Simulation summary

| crystal | space group | system | expt. | method | remark | result |
|---|---|---|---|---|---|---|
| Sn2Ge3Si3 | Cm | - | - | r2SCAN meta-GGA | - | electron effective mass 0.20 m₀ |
| CaLa2Ir | #160 | at 2 GPa | - | PET-OMat-S (machine-learned potential) | without LO-TO splitting | highest Γ-point phonon frequency 142 1/cm |
| V9Ti2Re | #65 | (010) biaxial strain, ε = +1% | - | PET-OMat-S (machine-learned potential) | - | volume 14.2 Å^3/atom |
| HgZnSSe | R3m | -1.5% biaxial strain in the (0001) plane | - | optPBE-vdW | - | volume 25.1 Å^3/atom |
| CoRhAs2 | Pmn21 | - | - | DFT (PBEsol) | - | density of states within about 0.4 eV of the Fermi energy 0.543 states/eV per atom; Voigt–Reuss–Hill shear modulus 71.59 GPa; isotropic Young's modulus in the Voigt–Reuss–Hill (VRH) scheme 189.1 GPa; largest normal-mode wavenumber at the simulation cell's Brillouin-zone center 301.1 1/cm; E_mix (ref. RhAs and CoAs, both Pnma) 41.22 meV per atom; isotropic Poisson ratio (VRH) 0.321 |
| Sc2Se2Te | R-3m | - | - | r2SCAN+rVV10 | - | electron effective mass 0.74 m₀ |
| ordered Cu2Si0.5Ge0.5Te3 | #8 | - | - | DFT (PBEsol) | without LO-TO splitting | highest Γ-point phonon frequency 338 1/cm |
| ZnLa3O | #221 | keeping the MgLa3O lattice | - | r2SCAN meta-GGA | - | minimum optical phonon frequency ω_min at the Γ point (imaginary modes negative) 57.64 1/cm |
| Ba2ScBiO6 | #148 | (0001) biaxial strain, ε = +2% | - | r2SCAN meta-GGA | - | computed smallest direct gap 2.108 eV |
| ordered AlI0.5Br0.5 | #12 | keeping the Ga2IBr lattice | - | rVV10 | - | minimum optical phonon frequency ω_min at the Γ point (imaginary modes negative) -31.48 1/cm |
| Ti2TaRh | #123 | - | - | DFT (PBEsol) | without LO-TO splitting | highest Γ-point phonon frequency 279 1/cm |
| In4NAs3 | #25 | - | - | DFT (PBEsol) | - | density of states within about 0.2 eV of the Fermi energy 0.051 states/eV per atom |
| CuInSb | #69 | - | - | DFT (PBEsol) | - | ΔEf 0.08 eV atom⁻¹ |
| Zn2BN2Cl | #15 | - | - | PBEsol0 | without LO-TO splitting | highest Γ-point phonon frequency 1738 1/cm |
| Y2ScSi6 | #191 | - | - | DFT-LDA | doubtful: it includes the strain energy of another functional's geometry | ΔEf -0.54 eV atom⁻¹ |
| Cu2VTeS3 | #8 | (001) biaxial strain, ε = +1.5% | - | mBEEF | - | density of states within about 0.2 eV of the Fermi energy 0.534 states/eV per atom |
| B7N6Sb | R3m | - | - | r2SCAN meta-GGA | - | minimum optical phonon frequency ω_min at the Γ point (imaginary modes negative) 59.81 1/cm |
| BaCa2Sr3F6 | C2/m | - | - | DFT (PBEsol) | - | density of states within about 0.4 eV of the Fermi energy 0.492 states/eV per atom; Voigt–Reuss–Hill shear modulus 16.49 GPa; isotropic Young's modulus in the Voigt–Reuss–Hill (VRH) scheme 43.60 GPa; largest normal-mode wavenumber at the simulation cell's Brillouin-zone center 308.8 1/cm; E_mix (ref. BaSrF2 and CaSrF2, both R-3m) 13.87 meV per atom; isotropic Poisson ratio (VRH) 0.322 |
| LaCuS2 | #51 | - | LaCuS2 (P21/c): volume 20.70 Å³/atom (diffraction) | MACE-MPA-0 (machine-learned potential) | - | volume 25.1 Å^3/atom |
| Cu2GeSTeSe | P21 | - | - | PET-MAD-S 1.6 (machine-learned potential) | - | minimum optical phonon frequency ω_min at the Γ point (imaginary modes negative) 46.43 1/cm |
| HfAu2Zn | #225 | - | - | HSE06 hybrid DFT | - | volume 17.6 Å^3/atom |
| Ag4SrSb2 | #166 | keeping the Ag4SrAs2 lattice | - | DFT (PBEsol) | without LO-TO splitting | highest Γ-point phonon frequency 191 1/cm |
| Mo2Zn | #164 | - | - | SevenNet-l3i5 (machine-learned potential) | - | Voigt–Reuss–Hill shear modulus 35.82 GPa; isotropic Young's modulus in the Voigt–Reuss–Hill (VRH) scheme 100.8 GPa; elastic stiffness constant C11 228.6 GPa; elastic stiffness constant C12 135.5 GPa; elastic stiffness constant C13 156.9 GPa; elastic stiffness constant C33 293.0 GPa |
| ordered Ge0.25Sn0.5Si0.25O2 | #35 | keeping the HfSn2SiO8 lattice | - | r2SCAN meta-GGA | - | average distance from each atom to its closest neighbor 1.912 Å; ⟨dNN⟩ (Ge site, 6-fold coordination) 1.962 Å |